PBEsol gives a (110) film of Au3CuIn2 (about 8 Å thick) a lattice constant a of 4.979 Å, a lattice constant b of 8.572 Å, a mean distance to the nearest neighbour of 2.764 Å and a height between the outermost atoms of 5.350 Å. PBEsol gives a NbVCN(11-20) slab (P3m1) (5.8 Å thick layer) a surface energy of 2.90 J/m². PBE predicts that Te_{P} in InGaP2 (C2/m) (site fraction 1/18) has a lattice constant a of 6.622 Å, a lattice constant b of 3.794 Å, a lattice constant c of 6.635 Å, a mean distance from the doped site to its 6 nearest neighbours of 2.892 Å and a change in volume per atom of 2.352 %. HSEsol predicts that a sheet of WMoS4 (Pmmn) (2 layers) has an ionization energy of 5.82 eV. PBE gives MgCdHg3ZnTe6 (P1) a calculated band gap of 0.32 eV. PBEsol predicts that L12 PtFe3 (Pm-3m) has a volume of 12.4 Å³ per atom. When it is measured, the volume is 14.49 Å³/atom (diffraction). PBE gives B_{C} in Ca2Si3C (R32) (site fraction 1/4) a lattice constant a of 8.392 Å, a lattice constant c of 10.69 Å, a mean distance from the doped site to its 3 nearest neighbours of 2.089 Å and a change in volume per atom of 0.971 %. HSE06@PBE gives the (11-20) surface of CsSbF6 (R-3) (11.3 Å film) an ionization energy of 11.31 eV. HSE06 gives Bi substituting for S in In4TeSe2S (P3m1) (1 in 4) a calculated widest gap near the Fermi level of 0.434 eV and a calculated gap between filled and empty levels of 0.000 eV. PBE predicts that an AlGaN2(010) slab (Cm) (7.9 Å thick layer) has a calculated smallest direct gap of 2.098 eV. LDA predicts that Ga3InAs4 (P-4m2) has a lattice constant a of 4.048 Å and a lattice constant c of 11.46 Å. PBEsol predicts that V_{Si}⁰ (site 1 of 8) in PtTiSi2 (Pm) (simulation box of 32 atoms) has a density of states within about 0.4 eV of the Fermi level of 0.659 states/eV per atom. PET-OMat-S (machine-learned potential) predicts that MoWSb2 (P-6m2) has a shear modulus (Hill average) of 73.57 GPa, a Young's modulus (Hill average) of 188.8 GPa, an elastic constant C11 of 187.2 GPa, an elastic constant C12 of 91.35 GPa, an elastic constant C13 of 128.2 GPa and an elastic constant C33 of 298.2 GPa. PBE gives Na_{Mg} in AlGaMgO4 (Imma) (site fraction 1/4) a net spin moment of the cell of 0.999 μB and a largest spin moment on one atom of 0.185 μB. HSE06@PBE predicts that WO2Cl2 (tungsten dioxydichloride) (Pmc2_1) has a calculated band gap of 3.27 eV. When WO2Cl2 (Cc) is measured, the band gap is 2.8 eV (UV-vis diffuse reflectance). LDA gives a sheet of MoNbSe4 (Cm) (layer number N = 1) (remark: doubtful: it includes the strain energy of another functional's geometry) a formation energy of -0.73 eV per atom. SevenNet-l3i5 (machine-learned potential) predicts that Cd5ZnSe3Te3 (Cm) has a bulk modulus of 39 GPa. SevenNet-l3i5 (machine-learned potential) gives a monoclinic cobalt monogermanide(100) slab (5.7 Å thick layer) a surface energy of 1.58 J/m². LDA predicts that BiSbSeTe2 (Cm) (remark: doubtful: it includes the strain energy of another functional's geometry) has a formation energy of -0.21 eV per atom. PBEsol gives a Pb2SSe(11-20) slab (R-3m) (8.5 Å thick layer) a mean distance to the nearest neighbour of 2.761 Å, a distance between the film's outermost nuclei of 6.295 Å and a shortest distance between two atoms of 2.726 Å. HSE06 gives a sheet of GeSb2Se2Te2 (R3m) (layer number N = 1) a calculated smallest direct gap of 0.489 eV. PBE gives μ-Fe7Ta6 a magnetic moment of 0.68 μB per atom. PBEsol gives Ge2Si (C2/m) a lattice constant a of 13.12 Å, a lattice constant b of 3.963 Å, a lattice constant c of 5.594 Å and a β of the conventional cell of 115.2 °. PET-OMat-S+D3(BJ) (machine-learned potential) gives a sheet of WSeTe (P-3m1) (layer number N = 1) a cleavage energy of 0.59 J/m². PBEsol predicts that YAl4N5 (C2/m) has a volume of 9.7 Å³ per atom. LAK predicts that perovskite MgGeO3 (Pnma) has a calculated band gap of 4.19 eV. Experiment gives MgGeO3 (Pbca) an optical gap of 5.68 eV (polycrystal, 295 K, diffuse reflectance). PBE gives Pt3IrSi4 (Pm) a formation energy of -0.70 eV per atom. PBE predicts that rhombohedral FeF3 (R-3c) (under +1.5% of biaxial strain in the (0001) plane) has a largest spin moment on one atom of 3.818 μB. Experimentally, unstrained FeF3 (rhombohedral, R-3c) has an ordered moment of 4.45 μB (for Fe, neutron diffraction). PBEsol predicts that a Zn2STe(11-20) slab (R3m) (4.0 Å thick layer) has a surface energy of 0.24 J/m². PBEsol predicts that Se_{P} in Al4PAs2Sb (Pmm2) (site fraction 1/4) has a substitution energy of 0.56 eV. LDA predicts that a sheet of β-GaS (P63/mmc) (2 layers) (remark: doubtful) has a hole mass (harmonic mean over directions) of 4.380 m_e. HSE06 predicts that InSbSeTe2 (R3m) has a calculated band gap of 0.45 eV.